Calculated properties

crystal	space group	case	theory	remark	result	measured
TaPt	P4/mmm	-	WC	-	Debye characteristic temperature from elastic data 334.4 K	-
ordered AgCd₀.₅Zn₁.₅Al₀.₅Ga₀.₅S₄	P1	-	TM	-	calculated band gap 1.87 eV	-
Zn₂CuCd	P4/mmm	-	GGA-PBEsol	-	cell volume per atom 14.7 Å3/atom	-
LaAl2Ge2	P-3m1	-	r2SCAN+rVV10	-	cell volume per atom 22.3 Å3/atom	volume 22.43 Å³/atom (diffraction)
Al₄BAs₅	R3m	-	GGA-PBEsol	-	effective mass of electrons 0.10 m0	-
IBrCl₂	P1̄	at 4 GPa	rVV10	-	cell volume per atom 26.7 Å3/atom	-
AlMgCu₆	P6̄m2	-	r²SCAN	-	ab-plane electron-phonon resistivity at 300 K 6.299 μΩ-cm; phonon-induced electrical resistivity in the c direction at 300 K 3.966 μΩ-cm; electron-phonon coupling constant λ 0.259; electron MFP at 300 K 19.73 nm	-
Ac₄SeS₃Cl₄	P4̄3m	-	r²SCAN	doubtful	directional harmonic mean hole mass ⟨1/mh*⟩⁻¹ 1.496 m0	-
ordered Mg₀.₅Cd₀.₂₅Zn₀.₂₅O	Cm	-0.5% biaxial strain in the (001) plane	GGA-PBEsol	-	lowest q = 0 optical phonon frequency ν_opt (minus sign if imaginary) 70.03 cm-1; relative permittivity εr (electronic contribution, averaged over directions) 4.139; n∞ (orientational average) 2.034	-
TiSiC₂	P6₃mc	at 10 GPa	PET-OMAD-S+D3(BJ) (machine-learned potential)	-	cell volume per atom 10.8 Å3/atom	-
cerium oxyselenide	P3̄m1	-	MACE-MPA-0 (machine-learned potential)	-	lowest q = 0 optical phonon frequency ν_opt (minus sign if imaginary) 99.46 cm-1	-
solid hydrogen peroxide (HO)	-	-	rVV10	without LO-TO splitting	maximum zone-center phonon frequency (no LO-TO splitting) 3188 cm-1	-